mTASK predicts that B1 Li1 O3 Sr1 in P21/c (single point on the r2SCAN geometry) has a theoretical least direct gap of 7.84 eV. RPBE gives barium zinc oxysulfide in Cmcm a theoretical least direct gap of 2.26 eV. HISS predicts that AgCd2GaS4 in Pmn21 (on the r2SCAN structure) has a theoretical least direct gap of 2.72 eV. In experiments on AgCd2GaS4 (Pmn21), the band gap is 2.28 eV (single crystal, 297 K, optical absorption edge). r2SCAN0 gives Ruddlesden-Popper Ba2ZrS4 a theoretical least direct gap of 2.46 eV. r2SCANh predicts that Ba2 Ga1 Se4 in P21/c (structure relaxed with r2SCAN+rVV10) has a theoretical least direct gap of 1.89 eV. Measurements on it find a band gap of 1.63 eV (UV/vis/NIR diffuse reflectance). r2SCAN0 predicts that thenardite (sodium sulphate) in Fddd has a theoretical least direct gap of 8.40 eV. TASK gives marcasite FeTe2 in Pnnm (on the r2SCAN structure) a theoretical least direct gap of 1.02 eV. G0W0 from HSE06 gives La3 Lu1 Se6 in Pnnm (structure relaxed with r2SCAN+rVV10) a theoretical least direct gap of 1.40 eV. As measured, La3 Lu1 Se6 (Pnnm) has a band gap of 1.26 eV (powder, diffuse reflectance).